Calculated properties

| Compound | Space group | Case | Theory | Remark | Result | experimental value |
|---|---|---|---|---|---|---|
| α-PbO2-type GeO2 | Pbcn | - | SCAN | - | ΔEf -1.77 eV/atom | GeO2 (phase not stated): formation enthalpy -580 kJ/mol, or -2 eV/atom (298 K) |
| BiMgO3 | R3 | - | DFT-r2SCAN | - | shear modulus μ 59 GPa; Young's modulus 152 GPa | - |
| Zr4C3N | Pm-3m | - | DFT-r2SCAN | - | shear modulus μ 184 GPa; Young's modulus 440 GPa | - |
| FePSe | P21/c, #14 | - | DFT-HSE06 | - | calculated direct gap Eg^dir 1.20 eV | - |
| LaRu3SnZr4 | P4/nmm, #129 | - | DFT-PBEsol | the magnetic order is undecided | maximum magnetic moment on an individual atom 0.12 μB; net magnetization 0.03 T; magnitude of the spin polarisation P at the Fermi energy 20 % | - |
| Ga2S2Se2Zr | P3m1, #156 | - | DFT-HSE06 | - | cell volume per atom 27.0 Å³/atom | - |
| Ca3Sc4O9 | C2/m | - | DD-r2SCANH | - | calculated band gap 5.65 eV | - |
| HfN2Y | R-3m, #166 | - | DFT-r2SCAN | - | bulk modulus K 221 GPa | - |
| vanadium(II) sulfide (11-20) surface | P63/mmc, #194 | - | DFT-r2SCAN | - | N adsorption energy (r2SCAN) -0.08 eV | - |
| Nb3WIr2Pt6 | Amm2 | - | DFT-r2SCAN | - | magnetic moment 0.00 μB per atom | - |
| GeO6Sn2 (11-20) surface | P321, #150 | - | r2SCAN+rVV10 | - | surface energy γ 1.87 J/m^2 | - |
| Ba8Nb7O24 | P3m1, #156 | neutral V_O center | DFT-r2SCAN | - | net magnetic moment of the vacancy supercell relative to the pristine supercell 0.94 μB | - |
| H3NO7P2Si | P3, #143 | - | r2SCAN+rVV10 | - | shear modulus μ 57 GPa; Young's modulus 132 GPa | - |
| LiInO2 | R-3m | (0001) surface | DFT-r2SCAN | - | ionization potential (IP) 4.59 eV | - |
| Li2Ta5Ru3Ir3Al2Sn3 | Imm2 | (101) surface | DFT-r2SCAN | may be polar | surface energy γ 2.27 J/m^2 | - |
| Fe2MnSi | P42/mmc | - | DFT-r2SCAN | - | cell volume per atom 11.7 Å³/atom | Fe2MnSi (Fm-3m): volume 10.92 Å³/atom (diffraction) |
| SiC | P-3m1 | - | G0W0 from r2SCAN | - | calculated G₀W₀ quasiparticle band gap 1.54 eV | SiC (6H, P63mc): band gap 3.0 eV (indirect) |
| tetragonal indium(II) telluride | I4/mcm, #140 | - | DFT-r2SCAN | - | shear modulus μ 13 GPa; Young's modulus 34 GPa | - |
| C54 titanium disilicide (111) surface | Fddd, #70 | - | DFT-r2SCAN | on (111), nearest to Ti | ΔE‡_diss from H2(g) (r²SCAN) 0.16 eV | - |
| CsRb(SH)(SeH) | Pm | - | r2SCAN+rVV10 | - | magnetic moment 0.00 μB per atom | - |
| Cu4Ga3AlTe8 | C2 | - | r2SCAN+rVV10 | - | ρ 5.81 g/cc; energy relative to competing phases 0 meV per atom; E_coh 3.41 eV/atom | - |
| GeIr2Zn | Fm-3m, #225 | - | DFT-PBEsol | - | magnetic moment 0.00 μB per atom | - |
| Ag2Pd2O7 | Pmmm | - | DFT-r2SCAN | - | cell volume per atom 13.9 Å³/atom | - |
| ScAlO3 | P63/mmc | (10-10) surface | DFT-r2SCAN | - | surface energy γ 1.39 J/m^2 | - |